Computed values

| crystal | space group | case | method | remark | volume [Å³/atom] | observed |
|---|---|---|---|---|---|---|
| monoclinic KAgAcScSe₄ | P2/m | - | MACE-MPA-0 (machine-learned potential) | - | 27.9 | - |
| tetragonal BeZnS₂ | P4̄m2 | +3% uniaxial deformation along [001] | DFT-PBEsol | - | 16.7 | - |
| rhombohedral Hf₂CSb | R3̄m | - | LAK | - | 18.0 | - |
| tetragonal NiRh₂Ga₃ | P4/mmm | - | MS1 | - | 12.9 | - |
| tetragonal LaFeMoC₂ | I4̄m2 | - | DFT-r2SCAN | - | 13.7 | - |
| FePt4Ni4 | I4/mmm | - | MACE-MPA-0 (machine-learned potential) | - | 13.3 | - |
| trigonal Ti₂SnO₆ | P3̄1m | - | MS1 | - | 10.9 | - |
| trigonal ordered Hf₀.₅Ti₁.₅Al | P3̄m1 | - | DFT-r2SCAN | - | 17.3 | - |
| baddeleyite-type TiO₂ | - | +1.5% (001) biaxial strain | DFT-r2SCAN | - | 9.9 | unstrained TiO2 (P21/c): volume = 8.68 Å³/atom (diffraction) |
| GaSb2BAs4 | P3m1 | - | PET-OMAD-S (machine-learned potential) | - | 24.1 | - |
| trigonal LuZr₃Al₈ | P3m1 | - | DFT-PBEsol | - | 17.7 | - |
| MgSiF6 | Fm-3m | - | optB88-vdW | - | 12.7 | - |
| orthorhombic Ca₄Au₄Bi₃As | Imm2 | - | DFT-r2SCAN | - | 25.6 | - |
| monoclinic InB₃Sb₄ | Cm | - | HISS | - | 21.2 | - |
| W2IrNi | Pmm2 | - | DFT-HSE06 | - | 14.0 | - |
| monoclinic AgAsCO | P2₁/m | - | rVV10 | - | 21.1 | - |
| bismuthinite (Bi2S3) | Pnma | - | r²SCAN+D3(BJ) | - | 25.0 | volume = 25.36 Å³/atom (diffraction) |
| monoclinic La₂NSeF | C2/m | - | DFT-r2SCAN | - | 22.1 | - |
| IrPb | Cmcm | - | DFT-PBEsol | - | 20.7 | IrPb (P63/mmc): volume = 19.21 Å³/atom (diffraction) |
| rhombohedral BiOF | R3̄m | - | PET-OMat-S (machine-learned potential) | - | 15.9 | BiOF (P4/nmm): volume = 14.57 Å³/atom (diffraction) |
| tetragonal InAs | P4₂/mnm | - | WC | - | 29.7 | InAs (F-43m): volume = 27.79 Å³/atom (diffraction) |
| Zr5Ta | P-62m | - | HISS | - | 22.6 | - |
| hexagonal Ti₂SnN | P6₃/mmc | - | MS-B86bl | - | 14.4 | - |
| tetragonal AgInSe₂ | - | - | DFT-HSE06 | - | 28.3 | volume = 27.00 Å³/atom (diffraction) |
| Cu5Ge | R32 | +1.6% biaxial strain in the (0001) plane | r²SCAN+D3(BJ)-ATM | - | 12.1 | - |
| orthorhombic Lu₄Se₃O₄ | Amm2 | - | r²SCAN+D3(BJ)-ATM | - | 16.9 | - |
| ZrGa2-type TiAl₂ | - | -3% (100) biaxial strain | PET-MAD-S 1.6 (machine-learned potential) | - | 15.0 | unstrained TiAl2 (Cmmm): volume = 16.09 Å³/atom (diffraction) |
| orthorhombic LaCu₂Pt₃ | Cmmm | - | DFT-HSE06 | - | 17.5 | - |
| orthorhombic Ga₂Al₃P₄As | Imm2 | 4 GPa | DFT-r2SCAN | - | 20.0 | - |
| monoclinic HgYOSe | C2 | - | TM | doubtful | 20.5 | - |
| orthorhombic ordered Al₀.₅In₀.₅P | Pmn2₁ | - | DFT-PBEsol | - | 22.7 | - |
| tetragonal TiNiCuSi₂ | I4̄m2 | - | DFT-PBEsol | - | 12.9 | - |